Calculated properties

Q: What does DFT-r2SCAN give for Mo$_2$VZr$_3$Ge$_4$ (space group Amm2)?
A: The density is 7.860 g/cm³, the mean distance to the nearest neighbour is 2.585 Å, the lattice constant a is 3.735 Å, the lattice constant b is 9.709 Å, the lattice constant c is 9.403 Å and the mean distance from V to its 6 nearest neighbours is 2.638 Å.

Task: estimate the DFT-r2SCAN result for ZnCd3As4O14 (space group P1).
Answer: density 5.258 g/cm³, mean distance to the nearest neighbour 1.778 Å, lattice constant a 4.846 Å, lattice constant b 5.650 Å, lattice constant c 11.25 Å and mean distance from Zn to its 5 nearest neighbours 2.096 Å

Q: What does DFT-HSE06 give for BaAs$_3$ (space group C2/m)?
A: The density is 5.342 g/cm³, the mean distance to the nearest neighbour is 2.644 Å, the lattice constant a is 12.03 Å, the lattice constant b is 8.065 Å, the lattice constant c is 5.052 Å and the β of the conventional cell is 113.3 °.
In the lab, it shows a = 10.162 Å (quoted crystal data, on the paper's own axes).

Q: What does DFT-r2SCAN give for GeSnO4 (space group P21/c)?
A: The density is 6.618 g/cm³, the mean distance to the nearest neighbour is 1.915 Å, the lattice constant a is 5.463 Å, the lattice constant b is 4.624 Å, the lattice constant c is 5.476 Å and the β of the conventional cell is 112.1 °.

Task: estimate the DFT-r2SCAN result for FePd4 (space group I4/m).
Answer: density 11.01 g/cm³, mean distance to the nearest neighbour 2.720 Å, lattice constant a 6.121 Å, lattice constant c 3.876 Å and mean distance from Pd to its 12 nearest neighbours 2.740 Å

Task: estimate the DFT-r2SCAN result for V18Cu2NiP3 (space group P3).
Answer: density 6.638 g/cm³, mean distance to the nearest neighbour 2.360 Å, lattice constant a 6.567 Å, lattice constant c 8.007 Å, mean distance from Ni to its 12 nearest neighbours 2.632 Å and mean distance from Cu to its 12 nearest neighbours 2.614 Å

Q: What does DFT-PBEsol give for Rh$_2$MnSi (space group I4/mmm)?
A: The density is 9.304 g/cm³, the mean distance to the nearest neighbour is 2.563 Å and the mean distance from Rh to its 8 nearest neighbours is 2.563 Å.

Task: estimate the DFT-r2SCAN result for wolframite-type gallium niobate.
Answer: density 5.894 g/cm³, mean distance to the nearest neighbour 1.920 Å, lattice constant a 4.617 Å, lattice constant b 5.581 Å, lattice constant c 4.957 Å and β of the conventional cell 90.86 °

Q: What does DFT-r2SCAN give for Pd2NiPt3Si4 (space group Amm2)?
A: The density is 11.65 g/cm³, the mean distance to the nearest neighbour is 2.454 Å, the lattice constant a is 2.982 Å, the lattice constant b is 9.645 Å, the lattice constant c is 9.602 Å and the mean distance from Ni to its 13 nearest neighbours is 2.680 Å.

Task: estimate the DFT-r2SCAN result for Al$_8$RhCuNi$_4$ (space group Cmmm).
Answer: density 5.405 g/cm³, mean distance to the nearest neighbour 2.533 Å, lattice constant a 3.912 Å, lattice constant b 24.78 Å, lattice constant c 3.911 Å and mean distance from Cu to its 14 nearest neighbours 2.675 Å

Task: estimate the DFT-r2SCAN result for Pd$_6$Sc$_3$YMg$_2$ (space group I4mm).
Answer: density 7.069 g/cm³, mean distance to the nearest neighbour 2.818 Å, lattice constant a 4.694 Å, lattice constant c 19.42 Å, mean distance from Sc to its 14 nearest neighbours 3.048 Å and mean distance from Y to its 14 nearest neighbours 3.094 Å

Q: What does r2SCAN+D3(BJ) give for Sb2Ga2STeSe4 (space group Cm)?
A: The density is 5.597 g/cm³, the mean distance to the nearest neighbour is 2.611 Å, the lattice constant a is 20.03 Å, the lattice constant b is 3.789 Å, the lattice constant c is 7.023 Å and the β of the conventional cell is 107.1 °.